{"formula": "WMoN2", "sg": "Imm2", "case": "-1.2% uniaxial strain along [010]", "xc": "DFT (PBE)", "lattice constant a [Å]": 2.883, "lattice constant b [Å]": 5.689, "lattice constant c [Å]": 15.00, "density [g/cm³]": 12.47, "mean distance to the nearest neighbour [Å]": 2.174, "shortest distance from N to its first shell of neighbours [Å]": 2.160}
{"formula": "CaBe2As2", "sg": "P-3m1", "case": "+1% uniaxial strain along [0001]", "xc": "r2SCAN meta-GGA", "lattice constant a [Å]": 3.872, "lattice constant c [Å]": 6.867, "density [g/cm³]": 3.873, "mean distance to the nearest neighbour [Å]": 2.455, "shortest distance from Ca to its first shell of neighbours [Å]": 2.956, "longest distance from Ca to its first shell of neighbours [Å]": 2.956, "experiment": "unstrained CaBe2As2 (P-3m1): a = 3.876 Å (Guinier powder X-ray diffraction)"}